PBE run on ScInO3 (space group R-3c) finished: Debye temperature from elastic constants = 463.7 K
LDA run on Li2O3Se (space group #9) finished: Debye temperature from elastic constants = 428.9 K
PET-OMat-S (machine-learned potential) run on Ge5SiSn6 (space group #8) finished: Debye temperature from elastic constants = 247.6 K
PET-MAD-S 1.6 (machine-learned potential) run on ordered In0.75Ga0.25As0.25Sb0.75 (space group #25) finished: Debye temperature from elastic constants = 217.0 K
PBEsol run on LiNRu (space group #186) finished: Debye temperature from elastic constants = 364.8 K
vdW-DF-cx run on CoMn (space group #221) finished: Debye temperature from elastic constants = 534.3 K
r2SCAN run on niobium pentoxide (Nb2O5) (space group #59) finished: Debye temperature from elastic constants = 488.8 K
LDA run on ordered Sn1.5Ge0.5C (space group #119) finished: Debye temperature from elastic constants = 385.6 K
rigid-ion Morse (force field) run on Ca3O4Zn (space group #166) finished: Debye temperature from elastic constants = 516.0 K
revPBE run on ordered Mg0.5Cd0.5S0.5Se0.5 (space group #25) finished: Debye temperature from elastic constants = 232.9 K
PBEsol run on IrCuAl2 (space group P4/mmm) finished: Debye temperature from elastic constants = 409.5 K
MACE-MPA-0 (machine-learned potential) run on ordered InP0.25As0.25Sb0.5 (space group #8) finished: Debye temperature from elastic constants = 196.2 K
r2SCAN run on rocksalt tin selenide (remark: doubtful) finished: Debye temperature from elastic constants = 254.4 K [experiment: SnSe (Pnma): Debye temperature = 189 K (polycrystal, calorimetric, T^3 term of the low-temperature heat capacity)]
r2SCAN run on NiCuAl2 (space group P4/mmm) finished: Debye temperature from elastic constants = 513.2 K
CHGNet 0.3.0 (machine-learned potential) run on alumina (Al2O3) (space group #160) finished: Debye temperature from elastic constants = 789.0 K [experiment: Al2O3 (corundum, R-3c): Debye temperature = 1040 K (approximate value)]
SevenNet-l3i5 (machine-learned potential) run on Ni3Pd (space group P63/mmc) finished: Debye temperature from elastic constants = 329.9 K
PBEsol run on silicon-III (remark: doubtful) finished: Debye temperature from elastic constants = 611.4 K [experiment: Debye temperature = 517 K (polycrystal, calorimetric, low-temperature heat capacity)]
MACE-MPA-0 (machine-learned potential) run on Hf2PtGa (space group Pmmm) finished: Debye temperature from elastic constants = 231.4 K
MACE-MPA-0+D3(BJ) (machine-learned potential) run on ordered SnGe1.5Si0.5N4 (space group #5) finished: Debye temperature from elastic constants = 510.1 K
PBE run on ordered Hf0.5Ti0.5N (space group #123) finished: Debye temperature from elastic constants = 624.1 K
PBE run on ordered GaP0.25As0.5Sb0.25 (space group #6) (remark: doubtful) finished: Debye temperature from elastic constants = 313.3 K
PBEsol run on FPb2Sb (space group #123) finished: Debye temperature from elastic constants = 177.2 K
r2SCAN+D3(BJ) run on rocksalt cadmium sulfide (space group #225) finished: Debye temperature from elastic constants = 319.2 K [experiment: CdS (P63mc): Debye temperature = 210 K (300 K)]
SevenNet-0 (machine-learned potential) run on ordered Cd0.5Zn0.5O (space group #166) finished: Debye temperature from elastic constants = 320.2 K
r2SCAN+D3(BJ)-ATM run on Al3La2O9Y (space group #164) finished: Debye temperature from elastic constants = 727.8 K
PET-OMat-S (machine-learned potential) run on Pb2ScZr (space group #47) finished: Debye temperature from elastic constants = 133.1 K
r2SCAN run on CMoNZr (space group #123), lattice fixed to that of HfZrCN finished: Debye temperature from elastic constants = 624.8 K
PBEsol run on AsB2Sb (space group #115) finished: Debye temperature from elastic constants = 548.9 K
PBE run on MnS2Zn (space group #8) finished: Debye temperature from elastic constants = 308.3 K
GFN1-xTB (tight binding) run on AsIn3P2 (space group #44) finished: Debye temperature from elastic constants = 227.5 K
PBEsol run on AuIn2 (space group #225) finished: Debye temperature from elastic constants = 172.8 K [experiment: Debye temperature = 187 K (CaF2 type, calorimetric, extrapolated to 0 K)]
r2SCAN run on bcc Fe (space group Im-3m) finished: Debye temperature from elastic constants = 415.9 K [experiment: Debye temperature = 464 K (α)]